Within PBE+D3(BJ), tetragonal KYInTaO6 (P4mm, tetragonal) (remark: doubtful) is found to have a m_h* (harmonic average over directions) of 1.786 m₀.

Within DFT (PBEsol), Y2InN3 (Immm) is found to have a cell length a of 3.403 angstrom, a lattice parameter b of 4.830 angstrom, a unit-cell parameter c of 10.04 angstrom, a mass density of 6.734 g/cm^3 and an average nearest-neighbour interatomic distance of 2.384 angstrom.

Within PET-OMAD-S (machine-learned potential), SnPbZrTiO6 (Imm2) (-1.2% biaxial strain in the (001) plane) is found to have an average volume per atom of 13.3 A^3/atom.

Within r2SCAN meta-GGA, orthorhombic Pt2Ge (Pnma, orthorhombic) is found to have an average volume per atom of 15.7 A^3/atom.

wurtzite CdSe (P63mc) (-1.5% uniaxial strain along [11-20]) was studied in HSE06@PBE, where its calculated bandgap equals 1.48 eV. Experiment gives unstrained CdSe (P63mc) a band gap of 1.7 eV (bulk).

Within DFT (PBEsol), orthorhombic Au2O3 (Fdd2, orthorhombic) (external pressure of 4 GPa) is found to have an average volume per atom of 12.6 A^3/atom. Experimentally, Au2O3 (Fdd2) at ambient pressure has a volume of 12.95 Å³/atom (diffraction).

orthorhombic Ti2NiSi3 (C222, orthorhombic) was studied in DFT (PBE), where its average volume per atom equals 13.9 A^3/atom.

Within PET-OMat-S (machine-learned potential), LiNbO3-type LiTaO3 (+1.6% [0001] uniaxial strain) is found to have a total energy per atom referenced to zero strain of 1.929 meV/atom and a uniaxial stress (+ tensile, − compressive) of 3.513 GPa.

trigonal ZnGe2HfO5 (P3m1, trigonal) was studied in r²SCAN+rVV10, where its lowest ω_opt(Γ) (< 0 if imaginary) equals 13.08 1/cm.

orthorhombic Bi2Ga2Al2Se9 (Pbam, orthorhombic) was studied in DFT (PBEsol), where its m_e* equals 0.14 m₀.

Within r²SCAN+rVV10, Sn2Ge2SeSTe2 (Pm) (+1.5% biaxial strain in the (001) plane) is found to have a mean biaxial stress (tension positive) of 0.611 GPa.

trigonal In2GaSbAs2 (P3m1, trigonal) was studied in DFT (PBE), where its c44 equals 22.74 GPa, its Hill-averaged Poisson ratio equals 0.271, its estimated Vickers hardness (empirical correlation) equals 3.757 GPa, its aggregate compressional wave velocity V_P equals 3.869 km/s, its transverse sound velocity v_t of the polycrystalline aggregate equals 2.167 km/s and its Debye temperature from elastic constants equals 231.6 K.